1. In₄Al₂As₅Sb (Cm), Sb_As[0] (site 4 of 5), supercell of 36 atoms: HSE06 calculated widest gap near the Fermi level 0.988 eV, calculated gap between filled and empty levels 0.988 eV
2. KYS₂ (R-3m), P_S, 1-in-26 replacement: HSE06 calculated widest gap near the Fermi level 1.785 eV, calculated gap between filled and empty levels 1.088 eV, net spin moment of the cell 1 μB, largest spin moment on one atom 0.307 μB [lab value: KYS2 (R-3m): band gap = 4.01 eV (doped, band edge in photoluminescence excitation)]
3. SnSi3 (P-4m2), neutral Sn-on-Si antisite (next to 4 Si), 32-atom cell: HSE06@PBE calculated widest gap near the Fermi level 0.766 eV, calculated gap between filled and empty levels 0.766 eV
4. cobalt(II,III) oxide (Fd-3m): PBE0 calculated widest gap near the Fermi level 3.913 eV, calculated gap between filled and empty levels 3.913 eV, largest spin moment on one atom 2.651 μB [lab value: ordered moment = 3.26 μB (spinel, powder, for Co, 4.2 K, neutron diffraction)]
5. CsRbZrCl6 (F-43m): HSE06 calculated widest gap near the Fermi level 5.036 eV, calculated gap between filled and empty levels 5.036 eV
6. Na₂PS₃ (C2/m), Ba_Na (site 2 of 2), 1-in-12 replacement: revPBE calculated widest gap near the Fermi level 2.452 eV, calculated gap between filled and empty levels 0.000 eV
7. GeSiO₄ (Pmmm): HSE06@PBE calculated widest gap near the Fermi level 4.930 eV, calculated gap between filled and empty levels 4.930 eV
8. antifluorite lithium selenide (Fm-3m), Cl_Se, 1-in-16 replacement: r2SCAN calculated widest gap near the Fermi level 3.308 eV, calculated gap between filled and empty levels 0.000 eV
9. tantalum pentoxide (Pmmn), Hf_Ta, 25% Hf-doped: AM05 (remark: doubtful: the moment doesn't fit the electron count, so bands are partly filled on this k-mesh) calculated widest gap near the Fermi level 1.988 eV, calculated gap between filled and empty levels 0.000 eV [lab value: undoped Ta2O5 (phase not stated): band gap = 3.9 eV]
10. alpha-Sr₃P₂O₈, V_P[0], supercell of 52 atoms: HSE06 calculated widest gap near the Fermi level 3.056 eV, calculated gap between filled and empty levels 3.056 eV, net spin moment of the cell 1 μB, largest spin moment on one atom 0.255 μB
11. HZO (Cmmm): HSEsol calculated widest gap near the Fermi level 5.189 eV, calculated gap between filled and empty levels 5.189 eV
12. rock-salt magnesium sulfide, As_S, 3.7% As-doped: r2SCAN calculated widest gap near the Fermi level 2.571 eV, calculated gap between filled and empty levels 0.000 eV